Simulation summary

Experiment gives TeVO4 (beta, monoclinic zigzag chain, P21/c) a = 4.379, b = 13.502, c = 5.446 Å (single crystal, P21/c setting, crystal structure determination, on the paper's own axes). With DFT-r2SCAN, we obtain for alpha-TeVO<sub>4</sub> (+1% biaxial strain parallel to (100)) a cell length a of 5.062 Å, a cell length b of 4.980 Å, a c of 12.79 Å, a D<sub>calc</sub> of 5.209 g/cm3, a mean nearest-neighbour (NN) spacing of 1.844 Å and a shortest V–X distance (X in the first shell) of 1.708 Å.
Calculations on C8H8OS2 [P-1] (+1% biaxial strain in the (001) plane) with r²SCAN+D3(BJ) yield a cell length a of 6.813 Å, a cell length b of 7.909 Å, a c of 8.059 Å, a D<sub>calc</sub> of 1.552 g/cm3, a mean nearest-neighbour (NN) spacing of 1.213 Å and a shortest C–X distance (X in the first shell) of 1.088 Å.
Calculations on BaPbAu<sub>2</sub>As<sub>2</sub> [P-3m1, No. 164] (+1.6% biaxial strain parallel to (11-20)) with DFT-r2SCAN yield a cell length a of 4.529 Å, a c of 8.906 Å, a D<sub>calc</sub> of 9.460 g/cm3, a mean nearest-neighbour (NN) spacing of 2.845 Å, a shortest Au–X distance (X in the first shell) of 2.603 Å and a maximum first-shell bond length around gold of 2.612 Å.
With DFT-r2SCAN, we obtain for Ba<sub>2</sub>Ag<sub>2</sub>Zn<sub>4</sub>GaPb [C2, No. 5] (under uniaxial strain of -1.6% in the [010] direction) a cell length a of 6.783 Å, a cell length b of 10.37 Å, a c of 6.787 Å, a D<sub>calc</sub> of 7.157 g/cm3, a mean nearest-neighbour (NN) spacing of 2.796 Å and a shortest Ga–X distance (X in the first shell) of 2.499 Å.
With DFT-r2SCAN, we obtain for CoNi<sub>2</sub>InSb [P-6m2, No. 187] (under uniaxial strain of -0.75% in the [1-100] direction) a cell length a of 4.121 Å, a c of 5.157 Å, a D<sub>calc</sub> of 8.986 g/cm3, a mean nearest-neighbour (NN) spacing of 2.468 Å, a shortest In–X distance (X in the first shell) of 2.579 Å and a maximum first-shell bond length around indium of 2.734 Å.
Calculations on NiCo<sub>6</sub>Ag [P4/mmm, No. 123] (under 3 GPa pressure) with DFT-r2SCAN yield a cell length a of 3.600 Å, a c of 7.084 Å, a D<sub>calc</sub> of 9.409 g/cm3, a mean nearest-neighbour (NN) spacing of 2.473 Å, a shortest Ag–X distance (X in the first shell) of 2.546 Å and a maximum first-shell bond length around silver of 2.604 Å.
Calculations on Cd<sub>5</sub>Cu [P4/mmm, No. 123] with DFT-r2SCAN yield a cell length a of 3.099 Å, a c of 12.34 Å, a D<sub>calc</sub> of 8.765 g/cm3, a mean nearest-neighbour (NN) spacing of 2.928 Å and a minimum nearest-neighbour distance for Cu of 2.757 Å.
Calculations on FeCo<sub>5</sub>Ga<sub>4</sub> [P4/mmm, No. 123] with DFT-PBEsol yield a cell length a of 2.837 Å, a c of 14.14 Å, a D<sub>calc</sub> of 9.182 g/cm3, a mean nearest-neighbour (NN) spacing of 2.447 Å, a shortest Fe–X distance (X in the first shell) of 2.417 Å and a maximum first-shell bond length around iron of 2.417 Å.
Calculations on CaPd<sub>4</sub>O<sub>8</sub> [R-3m, No. 166] (+3% biaxial strain parallel to (0001)) with DFT-r2SCAN yield a cell length a of 6.375 Å, a c of 16.00 Å, a D<sub>calc</sub> of 5.254 g/cm3, a mean nearest-neighbour (NN) spacing of 2.085 Å, a shortest O–X distance (X in the first shell) of 2.041 Å and a maximum first-shell bond length around oxygen of 2.185 Å.
With DFT-r2SCAN, we obtain for Ga4B2N4AsP [Cm] a cell length a of 5.717 Å, a cell length b of 9.347 Å, a c of 5.716 Å, a D<sub>calc</sub> of 5.388 g/cm3, a mean nearest-neighbour (NN) spacing of 1.797 Å and a β angle of the conventional unit cell of 111.1 degrees.
In the lab, AlAs (F-43m) shows a = 5.66 Å (zincblende, 291 K) and a density of 3.74 g/cm³ (zincblende, 300 K). Calculations on zinc-blende AlAs [F-43m, No. 216] with DFT-PBEsol yield a cell length a of 5.681 Å, a D<sub>calc</sub> of 3.691 g/cm3, a mean nearest-neighbour (NN) spacing of 2.460 Å, a shortest As–X distance (X in the first shell) of 2.460 Å and a maximum first-shell bond length around arsenic of 2.460 Å.
With DFT-r2SCAN, we obtain for In<sub>2</sub>GaPBi<sub>2</sub> [I-4m2, No. 119] a cell length a of 4.465 Å, a c of 19.12 Å, a D<sub>calc</sub> of 6.520 g/cm3, a mean nearest-neighbour (NN) spacing of 2.682 Å, a shortest In–X distance (X in the first shell) of 2.629 Å and a maximum first-shell bond length around indium of 2.875 Å.
With DFT-r2SCAN, we obtain for Pb3Sn2SSe4 [R3m] a cell length a of 4.295 Å, a c of 52.63 Å, a D<sub>calc</sub> of 7.151 g/cm3, a mean nearest-neighbour (NN) spacing of 3.017 Å, a shortest Se–X distance (X in the first shell) of 3.013 Å and a maximum first-shell bond length around selenium of 3.083 Å.
Calculations on Cu<sub>3</sub>Co<sub>4</sub>Ni<sub>5</sub> [Pmm2, No. 25] (under 10 GPa pressure) with DFT-r2SCAN yield a cell length a of 3.388 Å, a cell length b of 3.518 Å, a c of 10.50 Å, a D<sub>calc</sub> of 9.549 g/cm3, a mean nearest-neighbour (NN) spacing of 2.425 Å and a shortest Co–X distance (X in the first shell) of 2.407 Å.
As measured, unstrained Ta2O5 (rhombic) has a density of 8.2 g/cm³. With DFT-PBEsol, we obtain for Ta<sub>2</sub>O<sub>5</sub> [Pmmn, No. 59] (under uniaxial strain of +1% in the [100] direction) a cell length a of 3.884 Å, a cell length b of 12.95 Å, a c of 3.864 Å, a D<sub>calc</sub> of 7.552 g/cm3, a mean nearest-neighbour (NN) spacing of 1.936 Å and a shortest Ta–X distance (X in the first shell) of 1.903 Å.
Calculations on Pb<sub>2</sub>S<sub>3</sub> [P2<sub>1</sub>/c, No. 14] with DFT-r2SCAN yield a cell length a of 8.964 Å, a cell length b of 6.630 Å, a c of 9.557 Å, a D<sub>calc</sub> of 6.536 g/cm3, a mean nearest-neighbour (NN) spacing of 2.663 Å and a β angle of the conventional unit cell of 114.0 degrees.
As measured, C5H10N2O5 (C2/c) has a = 18.725, b = 6.512, c = 6.421 Å (150 K, X-ray diffraction, on the paper's own axes). Calculations on C<sub>5</sub>H<sub>10</sub>N<sub>2</sub>O<sub>5</sub> [C2/c, No. 15] (under 1.5 GPa pressure) with rVV10 yield a cell length a of 18.83 Å, a cell length b of 6.348 Å, a c of 5.940 Å, a D<sub>calc</sub> of 1.667 g/cm3, a mean nearest-neighbour (NN) spacing of 1.109 Å and a shortest N–X distance (X in the first shell) of 1.021 Å.
Calculations on Pd4NiIr [Amm2, #38] (+1.5% biaxial strain in the (001) plane) with DFT-PBEsol yield a cell length a of 4.510 Å, a cell length b of 2.740 Å, a c of 13.72 Å, a D<sub>calc</sub> of 13.25 g/cm3, a mean nearest-neighbour (NN) spacing of 2.640 Å and a shortest Ir–X distance (X in the first shell) of 2.669 Å.
With DFT-HSE06, we obtain for Rb<sub>3</sub>RhH<sub>6</sub> [Fm-3m, No. 225] (under 6 GPa pressure) a cell length a of 8.244 Å, a D<sub>calc</sub> of 4.331 g/cm3, a mean nearest-neighbour (NN) spacing of 1.984 Å, a shortest Rh–X distance (X in the first shell) of 1.638 Å, a maximum first-shell bond length around rhodium of 1.638 Å and a volumetric strain of -15.63 %.
Calculations on CsRb2Ag3As2 [R-3m] (-3% biaxial strain in the (0001) plane) with DFT-HSE06 yield a cell length a of 6.139 Å, a c of 22.54 Å, a D<sub>calc</sub> of 5.264 g/cm3, a mean nearest-neighbour (NN) spacing of 2.974 Å, a shortest As–X distance (X in the first shell) of 2.554 Å and a maximum first-shell bond length around arsenic of 2.554 Å.
With DFT-HSE06, we obtain for La<sub>2</sub>YScO<sub>6</sub> [P-6m2, No. 187] (under uniaxial strain of -1% in the [0001] direction) a cell length a of 6.063 Å, a c of 6.090 Å, a D<sub>calc</sub> of 4.348 g/cm3, a mean nearest-neighbour (NN) spacing of 2.252 Å, a shortest Sc–X distance (X in the first shell) of 2.206 Å and a maximum first-shell bond length around scandium of 2.206 Å.
With DFT-r2SCAN, we obtain for GaAlN<sub>2</sub> [Cm, No. 8] (+0.75% biaxial strain parallel to (100)) a cell length a of 11.54 Å, a cell length b of 3.170 Å, a c of 5.486 Å, a D<sub>calc</sub> of 4.694 g/cm3, a mean nearest-neighbour (NN) spacing of 1.911 Å and a shortest Al–X distance (X in the first shell) of 1.890 Å.
Experiment gives MoPO5 (P4/n) a density of 4.19 g/cm³ (single crystal, X-ray density, X-ray diffraction). With DFT-r2SCAN, we obtain for monoclinic MoPO5 [C2/c, #15] a cell length a of 7.380 Å, a cell length b of 7.362 Å, a c of 7.305 Å, a D<sub>calc</sub> of 3.979 g/cm3, a mean nearest-neighbour (NN) spacing of 1.628 Å and a β angle of the conventional unit cell of 119.5 degrees.
Calculations on NaHg2GaS4 [I-42m] (+2.25% biaxial strain in the (001) plane) with DFT-HSE06 yield a cell length a of 6.219 Å, a c of 10.23 Å, a D<sub>calc</sub> of 5.220 g/cm3, a mean nearest-neighbour (NN) spacing of 2.418 Å, a shortest Na–X distance (X in the first shell) of 2.762 Å and a maximum first-shell bond length around sodium of 2.762 Å.
With DFT-PBEsol, we obtain for Rb2MnFeC6N6 [Fm-3m] a cell length a of 9.892 Å, a D<sub>calc</sub> of 3.004 g/cm3, a mean nearest-neighbour (NN) spacing of 1.562 Å, a shortest Mn–X distance (X in the first shell) of 1.906 Å and a maximum first-shell bond length around manganese of 1.906 Å.
Calculations on Sr<sub>2</sub>RuCuZn<sub>6</sub> [C2/m, No. 12] with DFT-r2SCAN yield a cell length a of 11.12 Å, a cell length b of 6.443 Å, a c of 6.816 Å, a D<sub>calc</sub> of 5.923 g/cm3, a mean nearest-neighbour (NN) spacing of 2.558 Å and a β angle of the conventional unit cell of 122.8 degrees.
When Ca3GeO (Pm-3m) at ambient pressure is measured, a = 4.728 Å (diffraction). Calculations on cubic antiperovskite Ca<sub>3</sub>GeO (under 1 GPa pressure) with DFT-HSE06 yield a cell length a of 4.699 Å, a D<sub>calc</sub> of 3.343 g/cm3, a mean nearest-neighbour (NN) spacing of 2.544 Å, a shortest O–X distance (X in the first shell) of 2.349 Å, a maximum first-shell bond length around oxygen of 2.349 Å and a volumetric strain of -1.536 %.
With DFT-PBEsol, we obtain for Li<sub>2</sub>NiBr<sub>5</sub> [Cm, No. 8] (+1.6% biaxial strain parallel to (010)) a cell length a of 10.15 Å, a cell length b of 8.562 Å, a c of 5.342 Å, a D<sub>calc</sub> of 3.969 g/cm3, a mean nearest-neighbour (NN) spacing of 2.440 Å and a shortest Li–X distance (X in the first shell) of 2.583 Å.
With DFT-PBEsol, we obtain for Co<sub>5</sub>Ni<sub>4</sub> [I4/mmm, No. 139] a cell length a of 7.333 Å, a c of 3.465 Å, a D<sub>calc</sub> of 9.436 g/cm3, a mean nearest-neighbour (NN) spacing of 2.433 Å, a shortest Ni–X distance (X in the first shell) of 2.432 Å and a maximum first-shell bond length around nickel of 2.469 Å.
Calculations on SnSi<sub>2</sub> [Pmna, No. 53] with DFT-r2SCAN yield a cell length a of 4.036 Å, a cell length b of 12.55 Å, a c of 5.716 Å, a D<sub>calc</sub> of 4.011 g/cm3, a mean nearest-neighbour (NN) spacing of 2.440 Å and a shortest Sn–X distance (X in the first shell) of 2.585 Å.
Calculations on La2AsSe [Pmmn] with DFT-r2SCAN yield a cell length a of 4.350 Å, a cell length b of 6.148 Å, a c of 8.720 Å, a D<sub>calc</sub> of 6.148 g/cm3 and a mean nearest-neighbour (NN) spacing of 3.039 Å.
With DFT-HSE06, we obtain for C4H7I2NTe2 [Cc] (+3.6% uniaxial strain along [001]) a cell length a of 19.01 Å, a cell length b of 6.425 Å, a c of 14.08 Å, a D<sub>calc</sub> of 3.066 g/cm3, a mean nearest-neighbour (NN) spacing of 1.478 Å and a shortest I–X distance (X in the first shell) of 2.776 Å.